* CdHgCl4 (P-4m2): PBE+D3(BJ) (remark: doubtful: the cell is unstable against strain in DFT) elastic stiffness constant C$_{11}$ 40.69 GPa, elastic stiffness constant C$_{12}$ 36.45 GPa, elastic stiffness constant C$_{13}$ 22.18 GPa, elastic stiffness constant C$_{33}$ 15.47 GPa, elastic stiffness constant C$_{44}$ -23.91 GPa
* HfZr$_{2}$GeO$_{8}$ (P-4m2, no. 115), P = 10 GPa: DFT-PBE conduction-band effective mass 0.36 mₑ
* ordered SnSe$_{0.25}$Te$_{1.75}$ (Pm, no. 6), lattice parameters set to W$_{4}$SeTe$_{7}$ values: PBE+D3(BJ) mean nearest-neighbour distance 2.802 Å, avg. NN distance at the Sn site (8 neighbors) 3.062 Å
* CuAu-ordered GaAs$_{0.5}$Sb$_{0.5}$, +4.5% strain along [001], no Poisson relaxation: DFT (LDA) strain energy 14.86 meV per atom, stress along the uniaxial loading direction (positive for tension) 4.262 GPa
* Na$_{2}$SnWO$_{6}$ (R-3, no. 148): DFT-PBEsol unit-cell edge length a 5.489 Å, lattice parameter c 13.54 Å, density 6.268 g/cm³, mean nearest-neighbour distance 2.018 Å, minimum distance from Na to its nearest neighbors 2.352 Å, distance from Na to its farthest first-shell neighbor 2.352 Å
* Sn (Pm-3m, no. 221): PET-OMAD-S (machine-learned potential) V/N 27.8 A^3/atom [measured: Sn (I41/amd): volume 27.06 Å³/atom (298 K, diffraction)]
* HfSiC$_{2}$ (P6$_{3}$mc, no. 186), lattice parameters set to TiSiC$_{2}$ values: DFT-PBE mean nearest-neighbour distance 1.906 Å, avg. NN distance at the Hf site (4 neighbors) 2.071 Å
* Mo$_{2}$F$_{5}$ (C2/c, no. 15): PET-OMat-S (machine-learned potential) (remark: not the ground state) isotropic shear modulus μ (Hill approximation) 15.52 GPa, E$_{Hill}$ 38.49 GPa, maximum zone-centre vibrational frequency of the computational cell 565.5 cm-1, Poisson's ratio (Hill) 0.240, polycrystalline longitudinal sound velocity 3.359 km/s, speed of sound (shear waves, polycrystal) 1.965 km/s
* ordered Bi$_{2}$S$_{0.5}$Se$_{1.5}$Te, free-standing 2D crystal: DFT-PBE VBM depth below vacuum 5.67 eV
* FeNiN (P4/mmm, no. 123), (001) plane strained biaxially by +1.5%: DFT-PBEsol N(E) within ~0.2 eV of E$_{F}$ 0.736 states/eV per atom, Fermi velocity averaged over the Fermi surface 2.705 10⁵ m/s, spin polarization P close to the Fermi level -9.93 %, highest spin magnetic moment among all atomic sites 2.183 μ_B, strain energy 6.241 meV per atom, mean in-plane stress σ$_{∥}$ (positive = tensile) 6.918 GPa
* AgCo$_{7}$O$_{8}$ (R-3m, no. 166): PBE+U conduction-band effective mass 0.76 mₑ
* ordered TiSi$_{0.875}$Ge$_{0.125}$ (P2/m, no. 10): TPSS calculated energy band gap 0.00 eV
* MnGeSb$_{2}$TeSe$_{4}$ (Cm, no. 8): DFT-r2SCAN V/N 27.0 A^3/atom
* 2H-WSSe, [0001], [11-20] shear strain component = +1.8%: PBE+D3(BJ) (remark: without LO-TO splitting) highest Γ-point phonon frequency 417 cm-1 [measured: WSSe (P3m1): highest zone-centre phonon 422 cm⁻¹ (film, 1 layer, 10 K, Raman)]
* SnSi$_{2}$CGe$_{2}$ (P3m1, no. 156): PET-MAD-S 1.6+D3(BJ) (machine-learned potential) lowest zone-centre optic mode frequency (negative when imaginary) 70.36 cm-1
* monoclinic WP$_{2}$: DFT-PBEsol V/N 14.4 A^3/atom [measured: volume 14.60 Å³/atom (diffraction)]